* Hf3TaSe8 (P-3m1, No. 164), neutral O interstitial defect (O_i), periodic cell with 36 atoms: HSE06+D3(BJ) electronic DOS in a window of about ±0.4 eV centered on the Fermi energy 0.181 states/eV per atom
* BaIn2Ga (Amm2, No. 38): r²SCAN ΔH_f -0.44 eV per atom
* LaY4Al2 (R-3m), (11-20) surface, 8.0 Å film: HSE12s electronic DOS in a window of about ±0.2 eV centered on the Fermi energy 1.097 states/eV per atom
* Ga3PSb2 (Pmm2, No. 25), As incorporated on the Sb sublattice (As_Sb) (site 3 of 3), 1 out of 8: HSE substitutional energy -0.32 eV
* Sr4YSe5 (I4/m, No. 87), Te incorporated on the Se sublattice (Te_Se) (next to 4 Sr and 2 Y), 1 out of 15: HSE substitutional energy 0.81 eV
* Sc5Si2Sb (Fmmm, No. 69), neutral Sb vacancy (V_Sb), periodic cell with 32 atoms: MS-B86bl electronic DOS in a window of about ±0.4 eV centered on the Fermi energy 1.163 states/eV per atom
* ZnO (zinc(II) oxide) (R3m, No. 160), (11-20) face, 6.4 Å thin film: HSE computed smallest valence-to-conduction band gap at the same k-point 3.009 eV; vs experimental value: bulk ZnO (P63mc): band gap 3.2 eV (bulk)
* MoIr3Al2(110) surface (P4/mmm, No. 123), 6.1 Å thin film: r²SCAN γ_surf 2.71 J/m^2
* ZrMoSi(001) surface (Pnma, No. 62), 8.2 Å thin film: GGA-PBEsol electronic DOS in a window of about ±0.2 eV centered on the Fermi energy 0.679 states/eV per atom
* SrPd2Bi (Pmmn, No. 59): BEEF-vdW electronic DOS in a window of about ±0.4 eV centered on the Fermi energy 0.492 states/eV per atom
* Nb8Ir (I4/mmm), (100) surface, 19.4 Å film: MS1 electronic DOS in a window of about ±0.2 eV centered on the Fermi energy 0.919 states/eV per atom
* RbMgAuTe2 (Cmme, No. 67): HSE computed band-gap energy 2.83 eV
* La4PdNi(101) surface (P4/mcc, No. 124), 4.7 Å thin film: HSE03 work function Φ 2.71 eV
* Cu3Ge (tricopper germanide) (Pm-3m, No. 221), (311) face, 4.4 Å thin film: LDA work function Φ 4.76 eV; vs experimental value: Cu3Ge (ε1 (orthorhombic), Pmmn): work function 4.47 eV (film, epitaxial on c-plane sapphire, twinned, average over surface, KPFM)
* Co4CuSe8(001) surface (F-43m, No. 216), 14.6 Å thin film: HSE (remark: doubtful: it includes the strain energy of another functional's geometry) γ_surf 0.53 J/m^2
* PbCd3SeS3 (Cm, No. 8): r²SCAN average distance between S and its 3 nearest neighbours 2.588 Å, average distance between Se and its 3 nearest neighbours 2.658 Å
* ordered Sn0.5Ge0.25Si0.25(110) surface (I-42d, No. 122), hydrogen-terminated film, 8.6 Å thick: HSE E_vac − E_VBM 4.83 eV
* Mo3S3SeTe2 (Cm, No. 8): r²SCAN+rVV10 computed smallest valence-to-conduction band gap at the same k-point 1.085 eV
* NbOBrI2 (C2), Sn substituting for Nb, 16.7% Sn: rVV10 (remark: doubtful) cell spin magnetic moment 0.310 μ_B, largest single-site spin moment (m_max) 0.035 μ_B
* Sc6WSb2 (P-62m, No. 189): GGA-PBEsol single-crystal elastic constant C44 58.38 GPa, Voigt-Reuss-Hill Poisson ratio ν_VRH 0.253, aggregate compressional wave velocity V_P 4.925 km/s, S-wave velocity of the polycrystalline material 2.834 km/s, θ_D from elastic constants 333.6 K
* CoPTe(010) surface (P21/c, No. 14), 11.5 Å thin film: MACE-MPA-0 (machine-learned potential) γ_surf 0.60 J/m^2
* Ta3Mo(110) surface (Fm-3m, No. 225), 6.9 Å thin film: GGA-PBEsol electronic DOS in a window of about ±0.2 eV centered on the Fermi energy 1.078 states/eV per atom
* CaPtAl (Pbcm, No. 57): GGA-PBEsol ΔH_f -0.92 eV per atom
* KH3O2 (P2_1/c, No. 14), substitutional Rb impurity at the K site, substituted fraction x = 1/8: r²SCAN unit cell dimension a 5.827 Å, cell length b 5.770 Å, unit-cell parameter c 7.898 Å, mean dopant-site bond length (CN = 18) 2.971 Å, volume change per atom 1.625 %
* CsRb2MgBr5(100) surface (Immm, No. 71), 10.5 Å thin film: EV93 E_vac − E_VBM 4.98 eV
* Ir2Pt(100) surface (I4/mmm, No. 139), 9.6 Å thin film: HSE work function Φ 5.03 eV
* ZrCo2Ni4, thin film exposing the (101) face, ca. 11 Å thick, in the ordered crystal's own setting, outermost Ni sites occupied by Au: HSE (remark: doubtful) work function Φ 4.76 eV
* HfTaCN(11-20) surface (P3m1, No. 156), 7.7 Å thin film: r²SCAN γ_surf 3.25 J/m^2
* SnGe2(001) surface (I41/amd, No. 141), hydrogen-terminated film, 18.0 Å thick: HSE computed smallest valence-to-conduction band gap at the same k-point 0.498 eV
* Cs5AuAs2 (R-3m): GGA-PBEsol (remark: without LO-TO splitting) highest Γ-point phonon frequency 194 1/cm
* Ta2VO6 (C2/m, No. 12): GGA-PBEsol V/N 12.2 A^3/atom; vs experimental value: Ta2VO6 (P42/mnm): volume 11.05 Å³/atom (diffraction)
* TaMo3Se7Te (Cm), neutral Mo vacancy (next to 6 Se), 24-atom cell, from the pure elements: mBEEF (remark: doubtful: it includes the strain energy of another functional's geometry) formation enthalpy 3.99 eV